Simulation summary

Crystal  Space group  System  Method  Result  measured
MgTi3N4  Cmmm  (201) surface  RPBE  hydrogen adsorption energy calculated with the RPBE functional 0.30 eV  -
Bi2NiO6  P312  -  r2SCAN+U  calculated electronic band gap 0.34 eV  -
MnGe2O6  P42/mnm  -  HSE06  HSE06 bulk modulus 257 GPa; G_HSE06 151 GPa; HSE06 Young's modulus 378 GPa  -
Sc2Si9C9O4  P3m1  -  HSE06  calculated min. direct gap 3.08 eV  -
KTa14Nb4Se4  P4/mmm  -  r2SCAN  formation enthalpy -0.37 eV per atom  -
BaBiCl5  C2/c  spin-unpolarized  HSEsol  calculated electronic band gap 3.34 eV  -
Fe3Pd8  C2/m  -  r2SCAN  magnetic moment per atom 1.11 μB/atom  -
LiRhAl2  Cmme  (111) surface  r2SCAN  workfunction 3.09 eV  -
Ni2GeRe2TeO14  P-31c  -  r2SCAN+U+rVV10  bulk modulus B0 66 GPa  -
TiO2(B)  -  -  r2SCAN+U  volume 11.9 A^3/atom  TiO2 (P42/mnm): volume 10.38 Å³/atom (diffraction)
TlGaO2(110) surface  Ima2  -  r2SCAN  surface energy 0.61 J m⁻²  -
Ni4Cu14Be16TlBi  P4mm  -  PBEsol  magnetic moment per atom 0.00 μB/atom  -